[LDA] Lu₂VAsO₈ (#119): volume per atom = 12.2 Å3/atom
[PBE] intermetallic KMgBi (#129): volume per atom = 34.4 Å3/atom
[PBE] TaTiC₂ (tantalum titanium carbide) (#123), 1 + 1 superlattice: volume per atom = 10.7 Å3/atom
[WC] fluorite CdF₂, at 2.5 GPa: volume per atom = 12.8 Å3/atom; vs lab value: CdF2 (Fm-3m) at ambient pressure: volume = 13.03 Å³/atom (diffraction)
[PET-OMat-S (machine-learned potential)] intermetallic Pd₂CuAu (#156): volume per atom = 15.2 Å3/atom
[r2SCAN] ordered Cd₀.₅Zn₀.₅S (#115): volume per atom = 22.3 Å3/atom
[r2SCAN] LaCu2Si2 (I4/mmm): volume per atom = 17.0 Å3/atom
[PBE+D3(BJ)] 2H-SiC (#186), -0.75% biaxial strain in the (10-10) plane: volume per atom = 10.1 Å3/atom; vs lab value: unstrained SiC (P63mc): volume = 10.34 Å³/atom (diffraction)
[PET-OMAD-S (machine-learned potential)] rock-salt ZrC (#225), +3% biaxial strain in the (001) plane: volume per atom = 13.3 Å3/atom; vs lab value: unstrained ZrC (Fm-3m): volume = 12.98 Å³/atom (298 K, diffraction)
[r2SCAN] B2 MgAu (Pm-3m): volume per atom = 17.5 Å3/atom; vs lab value: volume = 17.31 Å³/atom (diffraction)
[PBEsol] cubic BAs (F-43m), +1.2% uniaxial strain along [111]: volume per atom = 13.8 Å3/atom; vs lab value: unstrained BAs (F-43m): volume = 13.63 Å³/atom (diffraction)
[PBE] TiWGe (titanium tungsten germanide) (#160): volume per atom = 16.4 Å3/atom
[PBEsol] B3 BeSe: volume per atom = 16.9 Å3/atom
[r2SCAN+D4] ordered AlP₀.₅Sb₀.₅ (#156), at 1 GPa: volume per atom = 24.1 Å3/atom
[PBE] Cu (#225), -1.6% biaxial strain in the (001) plane: volume per atom = 11.9 Å3/atom; vs lab value: unstrained Cu (Fm-3m): volume = 11.58 Å³/atom (diffraction)
[r2SCAN] KTaO₃ (potassium tantalum oxide) (#221), -2.4% biaxial strain in the (001) plane: volume per atom = 12.3 Å3/atom; vs lab value: unstrained KTaO3 (Pm-3m): volume = 12.69 Å³/atom (298 K, diffraction)